Calculated properties

Calculations on Ta2Cr2AlC3 [P63/mmc] with EV93 yield a magnetic moment per atom of 0.3 μB/atom.
With PBEsol+SOC, we obtain for Ag1 Au1 Ce2 Si2 [P3m1, #156] a near-Fermi-level density of states (DOS, window half-width ≈ 0.2 eV) of 3.053 states/eV per atom, a maximum local spin moment of 0.666 μ_B and a largest orbital moment magnitude on any atom of 0.510 μ_B.
With HSE12, we obtain for Ag2 P1 Sb1 Sr2 [P6̄m2, #187] (pressure: 2 GPa) a mean atomic volume of 25 Å³ per atom.
With PET-MAD-S 1.6 (machine-learned potential), we obtain for Ag1 Bi2 Pd9 [P4/mmm, #123] (remark: without LO-TO splitting) a maximum zone-center phonon frequency (no LO-TO splitting) of 187 cm-1.
Calculations on HfTa3C3Si [R3m] with PBEsol yield an enthalpy of formation of -0.7 eV atom⁻¹.
Calculations on Sc2Se2Te [Immm] with PBEsol yield a lowest optical phonon frequency at Γ (imaginary shown as negative) of 48.09 cm-1.
With PBEsol, we obtain for TaMnNi5Rh [Pmmm] a reflectance (589 nm) of 64.39 %, a refractive index at 589 nm of 4.292, an optical constant k at λ = 589 nm of 4.495, a refractive index at 193 nm of 1.060 and an optical constant k at λ = 193 nm of 2.180.
Calculations on Pd1 Ru3 V8 [P4/mmm, #123] with PET-OMat-S (machine-learned potential) yield a bulk modulus B0 of 204 GPa.
Calculations on Co2 Si3 Ti3 [Cmcm, #63] (-1.2% strain applied along the [010] axis) with PET-OMat-S (machine-learned potential) yield a mean atomic volume of 14 Å³ per atom.
With MS0, we obtain for Ag1 Na2 O2 Rb1 [I4/mmm, #139] (constrained to the CsNa₂AgO₂ lattice) a computed direct band gap of 2.745 eV.
With r2SCAN, we obtain for Co2 Cu6 Ni3 Pt5 [P1, #1] (P1 ordering, 62% unlike pairs) a magnetic moment per atom of 0.5 μB/atom.
With PET-OMat-S (machine-learned potential), we obtain for Ta2Ge [I4/mmm] (on the lattice of Ta2Sn) a G_Hill of 58.15 GPa, an E_Hill of 148.6 GPa, a stiffness matrix element C11 of 187.9 GPa, a stiffness matrix element C12 of 93.90 GPa, a stiffness matrix element C13 of 59.55 GPa and a stiffness matrix element C33 of 200.7 GPa.
With PBEsol, we obtain for N4 Ti3 Y1 [P6₃/mmc, #194] a bulk modulus B0 of 258 GPa.
Calculations on brannerite-type zinc metavanadate [C2/m, #12] (+3% isotropic strain within the (010) plane) with r2SCAN yield an a of 9.539 Å, a b-axis length of 3.415 Å, a density of 4.275 g/cm3, a mean NN distance of 1.745 Å, a longest O–neighbour distance in the first coordination sphere of 1.831 Å and an ε⊥ (normal to the (010) plane) of -2.301 %. Experiment gives ZnV2O6 (monoclinic ambient phase, C2/m) a = 9.265, b = 3.524, c = 6.589 Å (300 K, powder XRD, on the paper's own axes). Experiment gives unstrained ZnV2O6 (C2) a density of 4350 kg/m³.
With r2SCAN, we obtain for B4 Cr3 W1 [Pc, #7] (+1.2% isotropic strain within the (001) plane) an a of 4.250 Å, a b-axis length of 4.251 Å, a unit-cell parameter c of 8.230 Å, a density of 8.858 g/cm3, a mean NN distance of 2.004 Å and a d_min(W–first shell) of 2.231 Å.
Calculations on CoRhAl5 [R3m] with PET-OMat-S (machine-learned potential) yield an enthalpy of formation of -0.3 eV atom⁻¹.
With r²SCAN+D3(BJ), we obtain for C2 F6 Se1 [P2₁/m, #11] (pressure: 3 GPa) a b-axis length of 7.183 Å, a unit-cell parameter c of 5.550 Å, a density of 3.352 g/cm3 and a mean NN distance of 1.491 Å.
With LDA, we obtain for Re1 S4 Sn1 [P2/m, #10] (constrained to the SnReSe₄ lattice) a magnetic moment per atom of 0.1 μB/atom.
With MS-PBEl, we obtain for weberite-type Ag₂Te₂O₇ (remark: doubtful: the average over energy may be far from the value at the Fermi level itself, and can even change the other way) a near-Fermi-level density of states (DOS, window half-width ≈ 0.4 eV) of 0.320 states/eV per atom.
With LDA, we obtain for Pt2 S3 Se3 Zr1 [P3m1, #156] (remark: doubtful: it includes the strain energy of another functional's geometry) an enthalpy of formation of -0.8 eV atom⁻¹.
Calculations on As1 S6 Ta3 [P2₁/m, #11] with PET-OMat-S (machine-learned potential) (remark: doubtful: it includes the strain energy of another functional's geometry) yield an enthalpy of formation of -0.6 eV atom⁻¹.
Calculations on β-indium monoselenide [P6₃/mmc, #194] (+1% strain applied along the [0001] axis) with DD-r²SCANH yield a computed direct band gap of 1.645 eV. Measurements on unstrained InSe (P63/mmc) find a band gap of 1.34 eV (single crystal, 17 K, optical absorption edge).
With TM, we obtain for Ba4 S10 Zr3 [I4/mmm, #139] (uniaxial [110] strain of +3%, laterally clamped) a computed direct band gap of 0.875 eV.
Calculations on Ga1 In1 La3 Pt3 Sn1 [Pm, #6] (-3% isotropic strain within the (100) plane) with r2SCAN yield a near-Fermi-level density of states (DOS, window half-width ≈ 0.2 eV) of 0.558 states/eV per atom, a strain energy of 21.73 meV/atom and a mean biaxial stress (tension positive) of -5.128 GPa.
With PBEsol, we obtain for Mo5 Nb1 [Cmmm, #65] a bulk modulus B0 of 263 GPa.
With r²SCAN+D3(BJ), we obtain for Mg2AgGaTe3Se [Cm] a computed direct band gap of 1.747 eV.
Calculations on F8 Nb1 Tl1 [Amm2, #38] with HSE06 yield an a of 7.189 Å, a b-axis length of 6.508 Å, a unit-cell parameter c of 5.970 Å, a density of 5.342 g/cm3 and a mean NN distance of 1.986 Å.
With r2SCAN, we obtain for PbSn2ZnSe4 [P2/m] an a of 7.177 Å, a b-axis length of 4.178 Å, a unit-cell parameter c of 7.267 Å, a density of 6.667 g/cm3, a mean NN distance of 2.874 Å and a lattice angle β of the conventional cell of 109.3 °.
With HSE12, we obtain for Ga1 Mn2 Nb1 [Fm3̄m, #225] (spins antiparallel between neighbouring (001) planes) (remark: doubtful) an energy difference ΔE with respect to the ferromagnetically initialised state of 525.4 meV per Mn atom.
Calculations on Cu1 In1 Ni4 [F4̄3m, #216] with PBEsol yield an enthalpy of formation of 0.0 eV atom⁻¹.
Calculations on V5Pd [C2/m] with PET-OMAD-S (machine-learned potential) yield a mean atomic volume of 13 Å³ per atom.
With HSE06, we obtain for Ga4SbBi3 [P-43m] a computed VBM–CBM gap of 0.0 eV.